First-principles data

MACE-MPA-0 (machine-learned potential) run on AlSbO3 (Pm-3m, #221) finished: longitudinal speed of sound in a polycrystal = 7.204 km/s, transverse speed of sound in a polycrystal = 3.914 km/s, elastic Debye temperature = 586.0 K
SevenNet-l3i5 (machine-learned potential) run on cadmium zinc aluminum oxide CdZnAl4O8 (F-43m, #216) finished: longitudinal speed of sound in a polycrystal = 7.721 km/s, transverse speed of sound in a polycrystal = 3.970 km/s, elastic Debye temperature = 607.8 K
PBE run on cubic mercury(II) telluride (F-43m, #216), fixed CdTe cell (remark: doubtful) finished: longitudinal speed of sound in a polycrystal = 2.678 km/s, transverse speed of sound in a polycrystal = 1.291 km/s, elastic Debye temperature = 130.5 K; vs expt.: unstrained HgTe (F-43m): longitudinal speed of sound 2.76 km/s (298 K), Debye temperature 141 K (from elastic constants, from ultrasonic elastic constants)
MACE-MPA-0 (machine-learned potential) run on Pt3In intermetallic (Pm-3m, #221), fixed Pt3Ag cell finished: longitudinal speed of sound in a polycrystal = 4.220 km/s, transverse speed of sound in a polycrystal = 1.925 km/s, elastic Debye temperature = 257.0 K; vs expt.: unstrained Pt3In (Cu3Au type, Pm-3m): Debye temperature 272 K (calorimetric, extrapolated to 0 K)
PET-OMAD-S (machine-learned potential) run on pyrite-type NiAs2 (Pa-3) finished: longitudinal speed of sound in a polycrystal = 5.115 km/s, transverse speed of sound in a polycrystal = 2.687 km/s, elastic Debye temperature = 358.1 K
PET-MAD-S 1.6 (machine-learned potential) run on Cs2SBrF6 (Fm-3m, #225) finished: longitudinal speed of sound in a polycrystal = 2.671 km/s, transverse speed of sound in a polycrystal = 1.421 km/s, elastic Debye temperature = 169.1 K
PBE run on SiGe (P63/mmc, #194) finished: longitudinal speed of sound in a polycrystal = 4.844 km/s, transverse speed of sound in a polycrystal = 2.415 km/s, elastic Debye temperature = 305.8 K
PET-MAD-S 1.6 (machine-learned potential) run on cubic germanium(II) telluride finished: longitudinal speed of sound in a polycrystal = 3.986 km/s, transverse speed of sound in a polycrystal = 2.450 km/s, elastic Debye temperature = 269.5 K; vs expt.: GeTe (R3m): longitudinal speed of sound 3.3 km/s (polycrystal, resonant ultrasound spectroscopy), transverse speed of sound 1.8 km/s (polycrystal, resonant ultrasound spectroscopy); GeTe (trigonal, distorted NaCl, R3m): Debye temperature 205 K (calorimetric, three-dimensional Debye fit, 50 K to room temperature)
MEAM (force field) run on FeCo3 intermetallic (Pm-3m, #221) finished: longitudinal speed of sound in a polycrystal = 6.171 km/s, transverse speed of sound in a polycrystal = 3.141 km/s, elastic Debye temperature = 466.5 K
PBE run on rock-salt indium mononitride (Fm-3m, #225) finished: longitudinal speed of sound in a polycrystal = 5.871 km/s, transverse speed of sound in a polycrystal = 3.362 km/s, elastic Debye temperature = 472.6 K; vs expt.: InN (P63mc): Debye temperature 660 K (calorimetric, fit over narrow temperature range, heat capacity Debye fit)
MACE-MPA-0 (machine-learned potential) run on LuIn3 intermetallic (Pm-3m, #221), fixed LaIn3 cell finished: longitudinal speed of sound in a polycrystal = 2.437 km/s, transverse speed of sound in a polycrystal = 1.450 km/s, elastic Debye temperature = 158.3 K; vs expt.: unstrained LuIn3 (Pm-3m): Debye temperature 151 K (single crystal, Grüneisen-Bloch fit to resistivity)
r²SCAN run on wurtzite aluminum monophosphide finished: longitudinal speed of sound in a polycrystal = 8.210 km/s, transverse speed of sound in a polycrystal = 4.643 km/s, elastic Debye temperature = 561.8 K; vs expt.: AlP (F-43m): Debye temperature 687 K (300 K)
PET-OMat-S (machine-learned potential) run on SrSi2 (P4332) finished: longitudinal speed of sound in a polycrystal = 5.395 km/s, transverse speed of sound in a polycrystal = 2.977 km/s, elastic Debye temperature = 344.6 K; vs expt.: Debye temperature 380 K (polycrystal, from elastic constants, quoted from Hashimoto et al.)
PET-MAD-S 1.6 (machine-learned potential) run on potassium bromide (KBr) (Pm-3m, #221) finished: longitudinal speed of sound in a polycrystal = 2.826 km/s, transverse speed of sound in a polycrystal = 1.465 km/s, elastic Debye temperature = 154.3 K; vs expt.: KBr (Fm-3m): Debye temperature 174 K (near absolute zero); KBr (rock salt, Fm-3m): longitudinal speed of sound 3.051 km/s (single crystal, 300 K, Hill average of single-crystal constants, ultrasonic pulse), transverse speed of sound 1.696 km/s (single crystal, 300 K, Hill average of single-crystal constants, ultrasonic pulse)
PET-OMAD-S (machine-learned potential) run on Li6MgCl8 (Fm-3m) finished: longitudinal speed of sound in a polycrystal = 4.951 km/s, transverse speed of sound in a polycrystal = 2.899 km/s, elastic Debye temperature = 368.2 K
PET-OMAD-S (machine-learned potential) run on calcium boride (CaB6) (Pm-3m, #221), fixed LaB6 cell finished: longitudinal speed of sound in a polycrystal = 9.335 km/s, transverse speed of sound in a polycrystal = 5.194 km/s, elastic Debye temperature = 790.8 K; vs expt.: unstrained CaB6 (Pm-3m): Debye temperature 700 K (diffraction, x-ray)
SevenNet-0 (machine-learned potential) run on indium gallium phosphide In3GaP4 (P-43m, #215), fixed In3GaAs4 cell finished: longitudinal speed of sound in a polycrystal = 4.185 km/s, transverse speed of sound in a polycrystal = 2.621 km/s, elastic Debye temperature = 282.6 K
PET-OMAD-S (machine-learned potential) run on B20 CoSi (P213), on the lattice of CoGe finished: longitudinal speed of sound in a polycrystal = 5.864 km/s, transverse speed of sound in a polycrystal = 3.538 km/s, elastic Debye temperature = 510.2 K; vs expt.: unstrained CoSi (B20, P213): Debye temperature 625 K (from elastic constants)
GFN1-xTB (tight binding) run on rock-salt vanadium(IV) carbide (Fm-3m, #225) finished: longitudinal speed of sound in a polycrystal = 7.833 km/s, transverse speed of sound in a polycrystal = 4.376 km/s, elastic Debye temperature = 702.7 K
PBEsol run on Ga5AlP4As2 (Cm, #8) finished: longitudinal speed of sound in a polycrystal = 5.807 km/s, transverse speed of sound in a polycrystal = 3.364 km/s, elastic Debye temperature = 403.1 K
PET-OMat-S (machine-learned potential) run on B2 CoGa (Pm-3m, #221) finished: longitudinal speed of sound in a polycrystal = 5.283 km/s, transverse speed of sound in a polycrystal = 2.559 km/s, elastic Debye temperature = 374.3 K
SevenNet-l3i5 (machine-learned potential) run on Ca3Ga intermetallic (Fm-3m, #225) finished: longitudinal speed of sound in a polycrystal = 3.391 km/s, transverse speed of sound in a polycrystal = 1.130 km/s, elastic Debye temperature = 123.1 K
SevenNet-0 (machine-learned potential) run on MnZn3 intermetallic (Pm-3m, #221) (remark: not the ground state) finished: longitudinal speed of sound in a polycrystal = 3.592 km/s, transverse speed of sound in a polycrystal = 1.579 km/s, elastic Debye temperature = 221.2 K
PBEsol run on B1 lead monosulfide finished: longitudinal speed of sound in a polycrystal = 3.673 km/s, transverse speed of sound in a polycrystal = 2.069 km/s, elastic Debye temperature = 232.4 K; vs expt.: longitudinal speed of sound 3450 m/s (300 K, ultrasonic pulse-echo), transverse speed of sound 1900 m/s (300 K, ultrasonic pulse-echo), Debye temperature 225 K (NaCl type, calorimetric)